Calculated properties

With PET-MAD-S 1.6 (machine-learned potential), we obtain for cristobalite-type AlPO<sub>4</sub> (I-4, tetragonal) a ΔE relative to Cmcm of -46.64 meV/atom.
With GW (G₀W₀@HSE06), we obtain for AsBr5Sn4 (No. 12) a theoretical E<sub>gap</sub> of 1.19 eV.
With rVV10, we obtain for Se<sub>2</sub>S (C2, monoclinic) (-0.5% (010) biaxial strain) (remark: doubtful: it relaxed to a cell whose proportions differ from the given one's by over 8%) a theoretical E<sub>gap</sub> of 1.00 eV.
Calculations on chalcopyrite SnMgAs<sub>2</sub> with SOGGA11-X yield a theoretical E<sub>gap</sub> of 2.79 eV.
With DFT-HSE06, we obtain for YTi2TaO8 (I-4m2) (on the lattice of LaTi2TaO8) a theoretical lowest direct bandgap of 4.169 eV.
Calculations on the barium zirconium vanadium oxide BaZrV<sub>2</sub>O<sub>8</sub> (P-3m1, trigonal) with HISS+SOC yield an effective mass of electrons of 1.06 mₑ.
With r2SCAN+SOC, we obtain for HfPt2Zn (P4/mmm) a heat of formation of -0.77 eV per atom.
Calculations on W<sub>3</sub>ZrS<sub>7</sub>Se (P3m1, trigonal) with r2SCAN+rVV10 (remark: without LO-TO splitting) yield an ω<sub>max</sub>(Γ) of 403 cm-1.
Calculations on ordered In<sub>0.8</sub>Al<sub>0.2</sub>P<sub>0.2</sub>As<sub>0.8</sub> (Imm2, orthorhombic) with CHGNet 0.3.0 (machine-learned potential) yield an atomic volume of 27.7 Å^3/atom.
Calculations on ZnB2O4 (C2/c) with DFT-PBEsol yield an atomic volume of 8.0 Å^3/atom.
With TPSS, we obtain for Ta2HfSi6 (C222) a heat of formation of -0.56 eV per atom.
Calculations on Pb3Ga3Ge2SbO14 (P321) with rVV10 (remark: doubtful: it includes the strain energy of another functional's geometry) yield a heat of formation of -1.72 eV per atom.
With HSE12s, we obtain for L12 Ni<sub>3</sub>Mn (+1.6% (001) biaxial strain) a DOS within ~0.2 eV of E<sub>F</sub> of 0.353 states/eV per atom, an electron spin polarization in an energy window around E<sub>F</sub> of -22.49 % and a max. atomic spin moment m<sub>s</sub> of 4.272 μ_B. In experiments on unstrained Ni3Mn (Pm-3m), the ordered moment is 3.18 μB (for Mn, ordered alloy, average Mn moment).
Calculations on the Sr-Ir-Pd-Ga compound SrIrPdGa<sub>2</sub> (I-4m2, tetragonal) with PET-OMAD-S (machine-learned potential) yield an incompressibility of 85 GPa.
Calculations on GaAl3AsSb3 (P3m1) (+2.4% uniaxial strain along [0001]) with PBEsol+D3(BJ) yield a frequency of the lowest Γ-point optical mode (negative values denote imaginary frequencies) of 39.55 cm-1.
Calculations on ordered Sn<sub>0.5</sub>Ge<sub>0.25</sub>Si<sub>0.25</sub> (P-4m2, tetragonal) (at 4 GPa) with MACE-MPA-0 (machine-learned potential) yield an atomic volume of 26.4 Å^3/atom.
With GW (G₀W₀@r2SCAN), we obtain for MgSc2O4 (Fd-3m) a theoretical E<sub>gap</sub> of 6.44 eV.
Calculations on the lanthanum scandium oxide LaScO<sub>3</sub> (R-3, rhombohedral) with DFT-r2SCAN yield a theoretical lowest direct bandgap of 4.661 eV. Measurements on LaScO3 (Pnma) find a band gap of 6.0 eV (onset of optical conductivity).
With DFT-r2SCAN, we obtain for the indium oxide InO (I4/mmm, tetragonal) (at 4 GPa) an a-axis lattice constant of 3.872 angstrom, a unit-cell parameter c of 9.403 angstrom, a density ρ of 6.164 g/cm3, a nearest-neighbor distance averaged over all atoms of 2.176 angstrom, a shortest In–X distance (X in the first shell) of 2.176 angstrom and a distance from In to its farthest first-shell neighbor of 2.176 angstrom.
With DFT-HSE06, we obtain for the La-Ir-Ag compound La<sub>2</sub>IrAg (P2<sub>1</sub>/m, monoclinic) a heat of formation of -0.61 eV per atom.
Calculations on the Ti-Pd compound Ti<sub>3</sub>Pd<sub>5</sub> (P4/mmm, tetragonal) (+1.5% (001) biaxial strain) with MACE-MPA-0 (machine-learned potential) yield an atomic volume of 16.1 Å^3/atom.
Calculations on CsMgRhCl6 (P312) with DFT-PBEsol (remark: doubtful) yield a hole effective mass m<sub>h</sub>* harmonically averaged over directions of 4.265 mₑ.
With DFT-HSE06, we obtain for 2H-MoTe2 (P63/mmc) (+3% shear strain between [1-100] and [0001]) a theoretical lowest direct bandgap of 1.421 eV. Experimentally, unstrained MoTe2 (P63/mmc) has a smallest direct gap of 1.06 eV (spectroscopic ellipsometry).
Calculations on the lithium cadmium arsenide LiCdAs (P6<sub>3</sub>mc, hexagonal) with DFT-r2SCAN yield a density ρ of 5.205 g/cm3, a nearest-neighbor distance averaged over all atoms of 2.657 angstrom, an a-axis lattice constant of 4.380 angstrom, a unit-cell parameter c of 7.460 angstrom and an average distance from the Cd site to its 7 nearest neighbors of 2.878 angstrom.
Calculations on ZrNi2Si2 (I4/mmm) with HISS yield a theoretical E<sub>gap</sub> of 0.00 eV.
With DFT-HSE06, we obtain for the zinc mercury tungsten oxide ZnHgWO<sub>4</sub> (Cc, monoclinic) a theoretical E<sub>gap</sub> of 2.84 eV.
Calculations on tetrataenite (FeNi) (+0.5% (110) biaxial strain) with DFT (LDA) yield a theoretical E<sub>gap</sub> of 0.00 eV.
Calculations on ordered Mg<sub>0.4</sub>Zn<sub>0.6</sub>S<sub>0.2</sub>Te<sub>0.8</sub> (R3m, rhombohedral) with DFT-PBEsol yield a hole effective mass m<sub>h</sub>* harmonically averaged over directions of 0.274 mₑ.
With DFT-HSE06, we obtain for B2PSb (R3m) a theoretical E<sub>gap</sub> of 0.95 eV.
With HSE06+D3(BJ), we obtain for TaWV2S8 (P3m1) a theoretical E<sub>gap</sub> of 0.00 eV.
With GW (G₀W₀@r2SCAN), we obtain for the lead vanadium oxide PbV<sub>2</sub>O<sub>6</sub> (C2/m, monoclinic) a theoretical E<sub>gap</sub> of 3.74 eV. Measurements on PbV2O6 (Pnma) find a band gap of 2.6 eV.
With DFT (LDA), we obtain for lithium niobite (NbLiO<sub>2</sub>) (+0.8% (11-20) biaxial strain) an atomic volume of 9.3 Å^3/atom. In experiments on unstrained NbLiO2 (P63/mmc), the volume is 9.66 Å³/atom (diffraction).